DFT results

HSE06 hybrid DFT predicts that an In₂Pd₂Sc(0001) slab in No. 164 (16.4 Å slab) has a calculated Eg of 0.0 eV.
r2SCAN+SOC gives the (110) surface of Nb4RhPt3 in P4/mmm (5.9 Å film) a calculated Eg of 0.0 eV.
HISS predicts that a NiSi₂Zr(001) slab in No. 63 (5.7 Å slab) has a calculated Eg of 0.0 eV.
sX-LDA predicts that a sheet of Ge2Si10H3 (with F for the outermost H) has a calculated Eg of 0.8 eV.
HSE06 hybrid DFT predicts that SrSnO3 in R-3c has a calculated Eg of 3.5 eV. In the lab, SrSnO3 (Pnma) shows a band gap of 3.9 eV (powder, 295 K, UV-Vis-NIR reflectance).
DFT-LDA predicts that a Ge₃Si(110) slab in No. 11 (d_slab = 10.1 Å, hydrogen termination) has a calculated Eg of 1.1 eV.
HSE06 hybrid DFT gives the (11-20) surface of Ca2AuO2Br in R-3m (3.8 Å film) a calculated Eg of 3.6 eV.
HSE12s predicts that the (100) surface of GaP in P42/mnm (13.3 Å film) has a calculated Eg of 2.1 eV. Measurements on bulk GaP (F-43m) find a band gap of 2.27 eV.
DFT (PBEsol) gives the (101) surface of Sc3Ir2Zn in P4/mmm (9.1 Å film) a calculated Eg of 0.0 eV.
r2SCAN meta-GGA predicts that a (100)-oriented film of Co₂Hf₂Ir (around 10 Å in thickness, indices relative to the ordered structure's axes, outermost Co exchanged for Fe) has a calculated Eg of 0.0 eV.
HSE12 gives a CuO₃Y(100) slab in No. 62 (6.2 Å slab) a calculated Eg of 2.2 eV.
r2SCAN+SOC predicts that an AsMo₂S₂(010) slab in No. 11 (9.5 Å slab) has a calculated Eg of 0.0 eV.
DD-RSH-CAM predicts that BiLaO₆SrZr in No. 146 has a calculated Eg of 5.4 eV.
HSE06 hybrid DFT gives a Pd₅Zn₆(110) slab in No. 12 (10.5 Å slab) a calculated Eg of 0.0 eV.
TM gives a Pb₂SeTe(100) slab in No. 31 (9.1 Å slab) a calculated Eg of 0.9 eV. Experimentally, bulk PbSe0.5Te0.5 (alloy, Fm-3m) has a band gap of 0.3 eV (300 K, optical gap).
r2SCAN meta-GGA predicts that a (010)-oriented film of Ag₆Au₂Sb (slab thickness of about 13 Å, surface indexed in the ordered cell) has a calculated Eg of 0.0 eV.